DFT results

When intermetallic MgHfZn₂ in P6₃/mmc, No. 194 is calculated with r²SCAN, the V/N is 17.5 Å3/atom.

We ran HSE on orthorhombic BiO₄Ta and found that its V/N is 13.9 Å3/atom. When it is measured, the volume is 13.72 Å³/atom (diffraction).

When orthorhombic antiperovskite Ba₃OSi is calculated with r2SCAN+rVV10, the V/N is 30.4 Å3/atom.

When CaCu₄O₃ (calcium copper oxide) in Pmma, No. 51 is calculated with r²SCAN, the V/N is 11.8 Å3/atom.

When Ba₄FMn₂O₁₀SbSc in I4₁md, No. 109 is calculated with r²SCAN, the V/N is 14.4 Å3/atom.

We ran r2SCAN+rVV10 on F₂NNb in Pna2₁, No. 33 and found that its V/N is 14.6 Å3/atom.

When intermetallic SrCuIn₅ in P4bm, No. 100 is calculated with r²SCAN, the V/N is 25.3 Å3/atom.

When NiGaTe₂ (nickel gallium telluride) in R3̄m, No. 166 is calculated with r2SCAN+rVV10, the V/N is 23.0 Å3/atom.

When delafossite AgFeO₂ in R3̄m, No. 166 is calculated with r2SCAN+U, the V/N is 12.5 Å3/atom. Experimentally, it has a volume of 12.39 Å³/atom (diffraction).

When InMo3F12 in R-3 is calculated with r²SCAN, the V/N is 14.2 Å3/atom.

We ran r²SCAN on Sr₅Sn₂Ge (strontium tin germanide) in P4/mbm, No. 127 and found that its V/N is 36.3 Å3/atom.

We ran r²SCAN on intermetallic Co₃Rh₂Pt in Cmcm, No. 63 and found that its V/N is 12.9 Å3/atom.

We ran HSE06+D3 on As₂O₃ in P2₁, No. 4 and found that its V/N is 15.8 Å3/atom. As measured, As2O3 (P21/c) has a volume of 15.41 Å³/atom (diffraction).

When SnF3 in P21/m is calculated with r2SCAN+rVV10, the V/N is 15.9 Å3/atom.

We ran r2SCAN+U on ZrV₂O₆ (zirconium vanadium oxide) in C2/m, No. 12 and found that its V/N is 11.2 Å3/atom.

We ran r²SCAN on Ni₂Pd₉AgTe₂ (nickel palladium silver telluride) in P4/mmm, No. 123 and found that its V/N is 16.5 Å3/atom.

We ran r2SCAN+rVV10 on Bi₂Cd₂Ga₂In₂Mn₃Te₈ in Pmm2, No. 25 and found that its V/N is 33.6 Å3/atom.

We ran r2SCAN+rVV10 on Dy₂Pd₃Sb₄ (dysprosium palladium antimonide) in P4mm, No. 99 (spin polarisation off) and found that its V/N is 22.2 Å3/atom.

We ran r2SCAN+rVV10 on ZnSnS (zinc tin sulfide) in P3, No. 143 and found that its V/N is 24.3 Å3/atom.

We ran r²SCAN on VSi₂ (vanadium silicide) in Fddd, No. 70 and found that its V/N is 12.5 Å3/atom. Experiment gives VSi2 (P6422) a volume of 12.82 Å³/atom (diffraction).

We ran r2SCANh on Mn₂TcO₆ (manganese technetium oxide) in P3̄1m, No. 162 and found that its V/N is 9.6 Å3/atom.

When CaFeCo8Si4 in I4/mcm is calculated with r²SCAN, the V/N is 12.3 Å3/atom.

We ran r2SCAN+rVV10 on BeSb₂ (beryllium antimonide) in C2/c, No. 15 and found that its V/N is 25.9 Å3/atom.

We ran r2SCAN+rVV10 on HfFe₃As₄ (hafnium iron arsenide) in P3̄m1, No. 164 and found that its V/N is 16.2 Å3/atom.

We ran r2SCAN+rVV10 on YBiO (yttrium bismuth oxide) in Cmcm, No. 63 and found that its V/N is 22.8 Å3/atom.

We ran r²SCAN on BiGeS₄ in P2₁2₁2, No. 18 and found that its V/N is 26.8 Å3/atom.

We ran r²SCAN on LaFe₅P₃ (lanthanum iron phosphide) in Pnma, No. 62 and found that its V/N is 14.2 Å3/atom.

When Ge₂MoS₇ in C2/m, No. 12 is calculated with r2SCAN+rVV10, the V/N is 22.2 Å3/atom.

When TaGa₂Ge₂ (tantalum gallium germanide) in P4₂/m, No. 84 is calculated with r²SCAN, the V/N is 16.3 Å3/atom.

When Mg2VSe4F in Pm is calculated with r2SCAN+rVV10, the V/N is 20.3 Å3/atom.

We ran r2SCAN+U on Br₂CoFLi in Amm2, No. 38 and found that its V/N is 19.8 Å3/atom.

We ran r²SCAN on intermetallic YNi₂ in P6₃/mmc, No. 194 and found that its V/N is 15.2 Å3/atom. In the lab, YNi2 (Fd-3m) shows a volume of 15.26 Å³/atom (diffraction).